DFT (r2SCAN) run on Mo2MgEuN4 (P-3m1) finished: V/N = 11 Å³/atom
r2SCAN+U run on NiO (P63/mmc), element: O finished: main component Vzz of the oxygen EFG tensor = 1.39 10²¹ V/m², asymmetry parameter of the electric field gradient at the oxygen site = 0.00, CQ(¹⁷O) = 0.86 MHz, highest NQR transition frequency of oxygen-17 = 0.26 MHz
r2SCAN+U run on MoCoCl5 (Cmcm) finished: site magnetic moment (max.) = 2.57 Bohr magnetons, saturation magnetisation μ_0M_s = 0.00 T, energy of the lowest non-ferromagnetic order relative to the ferromagnetic state = -36 meV per magnetic atom
DFT (r2SCAN) run on BaNaBO3 (C2/m) finished: net magnetization = 0.0 μB/atom
DFT (r2SCAN) run on V2RuO6 (P2_1) finished: E_f = -2.2 eV per atom
DFT (r2SCAN) run on GaFe7N2 (Fm-3m) finished: E_f = -0.1 eV per atom
DFT (r2SCAN) run on LuGdO2Te (Cmce) finished: V/N = 19 Å³/atom
r2SCAN+rVV10 run on In3Tl5Se8 (P-42m) finished: theoretical bandgap = 0.6 eV
DFT (r2SCAN) run on CuLaO2 (P4/nmm) finished: E_f = -2.2 eV per atom
DD-r2SCANH run on dilithium tetrafluoroberyllate (Li2BeF4) (Cm) finished: theoretical bandgap = 15.2 eV
DFT (r2SCAN) run on orthorhombic copper zinc silicon selenide finished: V/N = 21 Å³/atom
DD-r2SCANH with spin-orbit coupling run on cubic SrF2 (Fm-3m) finished: theoretical bandgap = 12.4 eV
r2SCAN+rVV10 run on Bi2HgBa2 (Ibam) finished: net magnetization = 0.0 μB/atom
DFT-PBE run on La2S (P-3m1) finished: D_calc = 5.28 g/cm3, signed distance to the hull of all other phases (positive above) = 163 meV atom⁻¹, E_coh per atom = 5.13 eV per atom, density of states at the Fermi energy = 0.70 per eV per atom
r2SCAN+D4 run on HP2O2F3 (P-1) finished: theoretical bandgap = 4.6 eV
r2SCAN+rVV10 run on CdSb2O6 (P-31m) finished: net magnetization = 0.0 μB/atom
DFT-PBE run on PtMg2Si (P6_3/mmc) finished: V/N = 18 Å³/atom [experiment: volume 16.73 Å³/atom (diffraction)]
r2SCAN+rVV10 run on ZnAgF4 (P2_1/c) finished: theoretical bandgap = 0.9 eV
r2SCANh run on YPb2F7 (C2/c) finished: net magnetization = 0.0 μB/atom
r2SCAN+rVV10 run on Bi2Ag3Cs3 (I-43m) finished: V/N = 38 Å³/atom
r2SCAN+U run on manganese(II) orthogermanate (Mn2GeO4) (I-4) finished: V/N = 14 Å³/atom
DFT (r2SCAN) run on ScBC2N2 (R-3m) finished: V/N = 12 Å³/atom
DFT-PBE run on HfCu2Cs2Se4 (P4_2/mcm) finished: net magnetization = 0.0 μB/atom
r2SCAN, harmonic run on WSrKRbO5 (P4/nmm) finished: lowest Γ-point optical phonon frequency (r2SCAN, negative if imaginary) = 54 cm^-1, highest optical phonon frequency at the Gamma point calculated with r2SCAN without LO/TO splitting = 871 cm^-1, min. cell-doubling phonon freq. (r2SCAN, imaginary as negative) = -25 cm^-1, max. imag. phonon freq. (r2SCAN, listed as negative, 0 if none) = -25 cm^-1, upper limit of the r2SCAN phonon spectrum = 887 cm^-1
DFT-PBEsol run on antiperovskite PtFe3N finished: net magnetization = 1.6 μB/atom [experiment: saturation moment per atom 1.58 μB (fcc)]
DFT (r2SCAN) run on KMo3Se3 (P63/m) finished: V/N = 23 Å³/atom
r2SCAN+U run on rubidium manganese tribromide (RbMnBr3) (Cmcm) finished: net magnetization = 0.0 μB/atom
DFT (r2SCAN) run on TcRe3 (P6_3/mmc) finished: D_calc = 18.70 g/cm3, signed distance to the hull of all other phases (positive above) = 3 meV atom⁻¹, E_coh per atom = 7.22 eV per atom, density of states at the Fermi energy = 0.78 per eV per atom
DFT (r2SCAN) run on CdCa5Si2 (I4/mcm) finished: V/N = 29 Å³/atom
hybrid DFT (HSE06) run on Na4P2S6 (C2/m) finished: theoretical smallest direct gap = 4.20 eV
r2SCAN+U run on CeSiBO5 (P31) finished: bulk modulus = 156 GPa
DFT-PBE run on Cu3Si2S6 (P1), spin-restricted finished: V/N = 19 Å³/atom